Pt₂NiCo₂ [R3m, #160], cell parameters taken from Co₂NiAl₂ by LDA => net magnetization 0.85 Bohr magnetons per atom
Al₃CuNiPdY₃ [P-6, #174] by PBEsol => wavenumber of the lowest-lying optical phonon at the Brillouin zone centre (negative if imaginary) 108.2 1/cm
Cu₃MoTi₄ [P4/mmm, #123] by MS1 => density of states N(E) averaged over approximately EF ± 0.2 eV 0.794 states/eV per atom, spin polarization around the Fermi energy 2.47 %, maximum spin magnetic moment on a single atom 0.755 μ_B
V₂MnSrK₂O₈ [P-3m1, #164] by PET-OMat-S (machine-learned potential) => compression modulus 62 GPa
Ag2S3 [R-3m] by r2SCAN+D3(BJ)-ATM+SOC => density of states N(E) averaged over approximately EF ± 0.2 eV 0.460 states/eV per atom
Cu3Au-type Pt₃V, at 3 GPa by PET-OMat-S (machine-learned potential) => volume per atom 14.8 Å^3/atom [measured: Pt3V (Pm-3m) at ambient pressure: volume 14.59 Å³/atom (diffraction)]
ScCs₂I₅ [P4/mmm, #123], uniaxial [001] strain of -0.75% by LAK => volume per atom 50.7 Å^3/atom
LaOs4As12 [Im-3], at 3 GPa by PET-OMAD-S (machine-learned potential) => volume per atom 17.9 Å^3/atom
Zn₅SrP₄ [P-3m1, #164] by r2SCAN => formation energy -0.46 eV per atom
carbon diselenide (CSe₂) [P4₂/mnm, #136] by LDA => theoretical lowest direct band-gap energy E_dir 2.495 eV
ScInGe₂O₇ [C2, #5], C2-ordered, unlike-pair fraction 100% by r2SCAN => theoretical electronic band gap 3.60 eV
Cd₂MgTe₃ [C222, #21], C222-ordered, unlike-pair fraction 13% by DD-RSH-CAM+SOC => theoretical electronic band gap 1.53 eV
MnCa₂N₃ [P-1, #2] by PET-OMat-S (machine-learned potential) => wavenumber of the lowest-lying optical phonon at the Brillouin zone centre (negative if imaginary) 123.8 1/cm
InPdAu₂ [I4/mmm, #139] by MS1 => formation energy -0.30 eV per atom
Au7In2Ga2 [C2/m], at 10 GPa by r2SCAN (remark: doubtful: the cell's symmetry or starting geometry may have kept it from a lower structure) => density of states N(E) averaged over approximately EF ± 0.4 eV 0.239 states/eV per atom
GaYH₆ [Fm-3m, #225] by revPBE0 => theoretical lowest direct band-gap energy E_dir 4.894 eV
Be₄ZnSeTe₄ [Imm2, #44] by PET-OMat-S (machine-learned potential) => wavenumber of the lowest-lying optical phonon at the Brillouin zone centre (negative if imaginary) 53.06 1/cm
PtSnNbS₆ [R3, #146] by HSE06 (remark: doubtful: it includes the strain energy of another functional's geometry) => formation energy -0.56 eV per atom
TaTi2Si2C5 [P3m1] by PBEsol => density of states N(E) averaged over approximately EF ± 0.2 eV 0.369 states/eV per atom, Hill-averaged shear modulus GH 71.73 GPa, Young's modulus (Voigt–Reuss–Hill average) 191.2 GPa, elastic stiffness constant C11 330.4 GPa, elastic stiffness constant C12 123.7 GPa, elastic stiffness constant C13 127.2 GPa
Ru₂FeNb₃Ti₆ [Cmmm, #65] by HSE12s => theoretical electronic band gap 0.00 eV
Ag₂Rb₅KBr₄ [C2/m, #12], uniaxially strained by -2.25% along [100], zero transverse strain by HSE06 => mean distance to the closest neighbouring atom 3.448 Å, minimum distance from Rb to its nearest neighbors 3.442 Å, largest Rb–ligand distance in the first coordination shell 3.642 Å
Pd₂Rh₂SbAs [P4mm, #99] by MACE-MPA-0 (machine-learned potential) => formation energy -0.42 eV per atom
Rh₂CrCa [P4/mmm, #123], at 6 GPa by r2SCAN => net magnetization 0.64 Bohr magnetons per atom
Ag₂BaGeS₃Se [P2₁, #4], -3% equibiaxial strain in (100), other strain components zero by PET-OMat-S (machine-learned potential) => energy relative to the unstrained structure 14.19 meV per atom, average in-plane normal stress (+ tensile, − compressive) -3.170 GPa